Within hybrid DFT (HSE06), a (0 1 0)-oriented surface of monoclinic FeBi₂HfO₆ [P2₁/c, monoclinic] (6.0 Å thick film) is found to have a net magnetization of 0.40 μB/atom.

Mo substituting for Hf in HfZr4Zn5 [P4/mmm] (1 in 4) was studied in DFT-PBEsol, where its mean density of states in a window of roughly ±0.4 eV centred on EF equals 0.576 states/eV per atom.

The Ru_{W} defect in monoclinic ZnWO₄ (substitution level 1/4) was studied in DFT-PBEsol, where its theoretical maximum bandgap in the neighbourhood of the Fermi energy equals 1.172 eV and its theoretical energy gap between occupied and unoccupied states equals 0.108 eV.

Within hybrid DFT (HSE06), monoclinic Ba₄Cu₃ [C2/m, monoclinic] is found to have a Debye temperature ΘD from the average sound velocity of 134.0 K.

The (001) surface of UWC2 [Pnma] (5.5 Å film) was studied in MACE-MPA-0 (machine-learned potential), where its surface formation energy equals 2.86 J m⁻².

Within r²SCAN-L, the (110) surface of La8Ag2Al [C2/m] (4.9 Å film) is found to have a theoretical bandgap of 0.00 eV.

Within optB88-vdW, a (0 1 0)-oriented surface of orthorhombic InMnF₃ [Ama2, orthorhombic] (13.5 Å thick film) (remark: not the ground state) is found to have a net magnetization of 1.00 μB/atom.

Within HISS+SOC, a (0 1 0)-oriented surface of monoclinic Ga₃AlN₂As₂ [Cm, monoclinic] (8.9 Å thick film) (remark: doubtful: this k-mesh is coarse for a metal) is found to have an ionization potential of 5.18 eV.

The Zr_{Y} defect in tetragonal MgY₂Ag₅ [I4/mmm, tetragonal] (substitution level 1/8) was studied in DFT (r2SCAN), where its mean density of states in a window of roughly ±0.4 eV centred on EF equals 0.553 states/eV per atom.

Within BEEF-vdW, a (1 0 0)-oriented surface of monoclinic Ti₆RhNi₅ [C2/m, monoclinic] (19.1 Å thick film) is found to have a WF of 4.11 eV.

Within DFT (r2SCAN), a (0 0 1)-oriented surface of monoclinic InGa₂AlO₆ [C2/c, monoclinic] (7.8 Å thick film) is found to have an ionization potential of 6.52 eV.

hexagonal Ca₂RhZn₃ [P6₃/mmc, hexagonal] was studied in MACE-MPA-0 (machine-learned potential), where its volume per atom equals 19.2 Å³/atom.

Within rev-vdW-DF2, triclinic MgCd₂Hg₄Te₇ [P1, triclinic] is found to have a theoretical energy gap between occupied and unoccupied states of 0.023 eV.

Experimentally, Bi2Se2Te (alloy, R-3m) has a band gap of 0.25 eV (ARPES at 10-80 K). Bi2Se2Te [R3m] was studied in HISS, where its theoretical minimum vertical band gap equals 0.965 eV and its harmonic mean of the directional hole effective masses equals 0.293 m_e.

monoclinic AuNbS₃ [P2₁/m, monoclinic] was studied in PBEsol+DMFT, where its maximum long-time d-shell magnetic moment in the paramagnetic phase equals 0.033 μ_B and its largest unscreened (instantaneous) d-shell local moment equals 1.634 μ_B.

Within DFT-PBEsol, a neutral Zn vacancy (site 3 of 3) in La2Zn4Ga3Sn [P-4m2] (30-atom cell, from the pure elements) (remark: doubtful) is found to have an E_form of 0.43 eV.

A (112̄0)-oriented surface of rhombohedral SnGe₄Se₂Te₃ [R3m, rhombohedral] (4.1 Å thick film) was studied in HSE12, where its EA equals 3.75 eV.

monoclinic SrMgCdSbBi [Cm, monoclinic] was studied in hybrid DFT (HSE06), where its theoretical bandgap equals 0.84 eV.

Within DFT-PBEsol, the Cᵢ⁰ defect in trigonal Pd₂AuAgSn₄ [P3̄m1, trigonal] (pure-element reservoirs, 32-atom supercell) (remark: doubtful) is found to have an E_form of 3.80 eV.

Within DFT-PBEsol, the v_{Zr}⁰ defect in tetragonal Zr₂Sn [I4/mcm, tetragonal] (24-atom host supercell) is found to have a mean density of states in a window of roughly ±0.4 eV centred on EF of 0.683 states/eV per atom.

Within vdW-DF2, orthorhombic Mn₄CoPt₃ [Pmmm, orthorhombic] is found to have a mean density of states in a window of roughly ±0.4 eV centred on EF of 0.744 states/eV per atom, a spin polarization around the Fermi energy of 0.88 % and a largest on-site spin moment of 3.579 μ_B.

A (1 0 0)-oriented surface of monoclinic NbW₄Mo [C2/m, monoclinic] (11.7 Å thick film) was studied in DFT-PBEsol, where its theoretical bandgap equals 0.00 eV.

monoclinic La₄B₂N₅ [C2/m, monoclinic] was studied in DFT-PBEsol, where its average nearest-neighbor distance for nitrogen atoms equals 1.705 Å.

Within DFT (r2SCAN), the v_{Ni}⁰ defect (next to 3 Au, 3 Bi, 2 In and 6 Ni) in trigonal Ni₃AuInBi [P3m1, trigonal] (36-atom host supercell) is found to have a mean outward NN displacement Δr around the defect of 0.020 Å and a greatest distance moved by any host atom of 0.267 Å.

orthorhombic TaNbFe₂B₂ [Amm2, orthorhombic] was studied in PBEsol+DMFT, where its maximum long-time d-shell magnetic moment in the paramagnetic phase equals 1.792 μ_B and its largest unscreened (instantaneous) d-shell local moment equals 2.327 μ_B.

The Bi_{Pt} defect (site 4 of 4) in a sheet of Pt₄S₃Se₅ (8.33% Bi-doped) was studied in DFT (r2SCAN) (remark: doubtful), where its EA equals 4.86 eV.

Zr substituting for V in Sc2VAlO6 [R3] (1 in 4) was studied in r²SCAN+rVV10, where its substitution energy E_sub equals -1.95 eV.

A (1 0 0)-oriented surface of CrB-type ScSi (7.9 Å thick film) was studied in r²SCAN+D3(BJ)-ATM, where its surface formation energy equals 2.17 J m⁻².

The (100) surface of Hf4CN [I41md] (11.3 Å film) was studied in DFT (r2SCAN), where its mean nearest-neighbour distance equals 2.212 Å, its z_max − z_min of the slab's atomic positions equals 10.38 Å and its shortest interatomic distance equals 2.141 Å.

A (1 1 0)-oriented surface of orthorhombic Co₃Cu₂Al₈ [Cmmm, orthorhombic] (19.6 Å thick film) was studied in DFT (r2SCAN), where its WF equals 4.27 eV.

The Pd_{Pt} defect in tetragonal Ir₃Pt [P4/mmm, tetragonal] (substitution level 1/8) was studied in hybrid DFT (HSE06) (remark: doubtful: it includes the strain energy of another functional's geometry), where its substitution energy E_sub equals 0.16 eV.

The Ta_{Sn} defect in cubic SnTe (substitution level 1/16) was studied in DFT (LDA) (remark: doubtful: the moment doesn't fit the electron count, so bands are partly filled on this k-mesh), where its cell spin magnetic moment equals 2.086 μ_B and its largest on-site spin moment equals 1.791 μ_B.